First-principles data

| compound | symmetry | system | theory | result | experiment |
|---|---|---|---|---|---|
| Hf3S2Se2Te2 | P3m1 | -0.75% biaxial strain in the (0001) plane | r2SCAN | density of states within about 0.2 eV of the Fermi level 0.177 states/eV per atom | - |
| Ag4Al3 | No. 71 | (001) in-plane biaxial strain of -1% | HISS | density of states within about 0.2 eV of the Fermi level 0.209 states/eV per atom; energy relative to the unstrained cell 1.494 meV/atom; mean in-plane stress, positive in tension -1.548 GPa | - |
| Ag8Cr | No. 139 | - | PBEsol+SOC | density of states within about 0.2 eV of the Fermi level 0.304 states/eV per atom; largest spin moment on one atom 3.754 μB; largest orbital moment on one atom, in size 0.025 μB | - |
| AlTa2 | No. 69 | - | r2SCAN | density of states within about 0.2 eV of the Fermi level 0.621 states/eV per atom; mean Fermi velocity 4.743 10⁵ m/s; Drude plasma energy (mean over directions) 5.452 eV; resistivity times mean free path, ρλ (mean over directions) 10.10 10⁻¹⁶ Ω m² | - |
| AgTaZn | No. 129 | - | HSE12 | density of states within about 0.2 eV of the Fermi level 0.391 states/eV per atom | - |
| infinite-layer barium cuprate | - | - | r2SCAN | density of states within about 0.2 eV of the Fermi level 0.179 states/eV per atom; mean Fermi velocity 6.828 10⁵ m/s | - |
| NiPd5 | No. 123 | - | AM05 | density of states within about 0.2 eV of the Fermi level 1.799 states/eV per atom; spin polarisation near the Fermi level -33.79 %; largest spin moment on one atom 0.865 μB | - |
| Ti4MoCu3 | P4/mmm | - | PBEsol+SOC | density of states within about 0.2 eV of the Fermi level 1.018 states/eV per atom; largest spin moment on one atom 0.612 μB; largest orbital moment on one atom, in size 0.006 μB | - |
| RuSiY2 | No. 123 | - | HSE06 | density of states within about 0.2 eV of the Fermi level 0.336 states/eV per atom; mean Fermi velocity 6.521 10⁵ m/s; shear modulus (Hill average) 46.54 GPa; Young's modulus (Hill average) 120.6 GPa; elastic constant C11 161.2 GPa; elastic constant C12 78.92 GPa | - |
| HfIn4Ta | No. 123 | - | HISS+SOC | density of states within about 0.2 eV of the Fermi level 0.365 states/eV per atom | - |
| D03 Fe3Ga | No. 225 | - | WC | density of states within about 0.2 eV of the Fermi level 1.012 states/eV per atom; mean Fermi velocity 2.387 10⁵ m/s; spin polarisation near the Fermi level -46.00 %; largest spin moment on one atom 2.436 μB | ordered moment = 1.7 μB (for Fe) |
| Ru2Si | No. 139 | fixed Pt2Si cell | HSE06 | density of states within about 0.2 eV of the Fermi level 0.903 states/eV per atom; mean Fermi velocity 5.583 10⁵ m/s | - |
| Y3CuAl5 | P-62m | - | LDA | density of states within about 0.2 eV of the Fermi level 0.413 states/eV per atom | - |
| La2Ni3P4 | No. 115 | - | OFR2 | density of states within about 0.2 eV of the Fermi level 0.408 states/eV per atom | - |
| F2Rb | No. 139 | fixed CsF2 cell | MS1 | density of states within about 0.2 eV of the Fermi level 1.488 states/eV per atom; mean Fermi velocity 1.078 10⁵ m/s | - |
| Au5In | No. 187 | - | optB86b-vdW | density of states within about 0.2 eV of the Fermi level 0.298 states/eV per atom | - |